{"compound": "Ti4C3N", "space_group": "R-3m, no. 166", "system": "+0.75% biaxial strain in the (0001) plane", "method": "DFT (PBEsol)", "average volume per atom [Å³ per atom]": 9.9}
{"compound": "Al4Cu3NiTi4", "space_group": "Pm, no. 6", "method": "DFT (PBE)", "average volume per atom [Å³ per atom]": 14.6}
{"compound": "ordered Ge0.1Si0.9", "space_group": "Cm, no. 8", "system": "at 1.5 GPa", "method": "DFT (PBEsol)", "average volume per atom [Å³ per atom]": 20.1}
{"compound": "kesterite Cu2ZnSnSe4", "space_group": "I-4", "system": "+1% biaxial strain in the (100) plane", "method": "DFT (PBEsol)", "average volume per atom [Å³ per atom]": 22.9, "expt.": "unstrained Cu2ZnSnSe4 (I-42m): volume 22.93 Å³/atom (diffraction)"}